| crystal | symmetry | system | theory | remark | result | measured |
|---|---|---|---|---|---|---|
| LaAgCuAl3 | P-6m2 | - | PET-MAD-S 1.6 (machine-learned potential) | - | formation energy from the elements -0.4 eV atom⁻¹ | - |
| CaGaTaO5 | C2/c | - | DFT-PBEsol | - | ⟨ε∞⟩ 4.238; static refractive index n(0) averaged over directions 2.059 | - |
| ZnHg3Se4 (zinc mercury selenide) | Amm2, no. 38 | - | DFT-r2SCAN | - | mean interatomic distance between zinc and its 4 nearest neighbouring atoms 2.499 Å | - |
| CsSrAs (cesium strontium arsenide) | P4/nmm, no. 129 | - | DFT-PBEsol | without LO-TO splitting | top zone-centre optical mode 154 cm^-1 | - |
| Ba2Sb | I4/mmm | -0.5% uniaxial strain along [110] | DFT-PBEsol | - | energy relative to the unstrained structure 0.131 meV atom⁻¹; uniaxial stress (+ tensile, − compressive) -0.207 GPa | - |
| In2Ag2SnSb (indium silver tin antimonide) | P4mm, no. 99 | - | DFT (LDA) | - | formation energy from the elements 0.0 eV atom⁻¹ | - |
| LuPtSi (lutetium platinum silicide) | Pnma, no. 62 | - | DFT-PBEsol | - | Debye temperature ΘD from the average sound velocity 304.2 K | - |
| Li2ZnSi (lithium zinc silicide) | F-43m, no. 216 | - | SCAN | - | volume per atom 13 Å^3/atom | Li2ZnSi (P-3m1): volume 16.06 Å³/atom (diffraction) |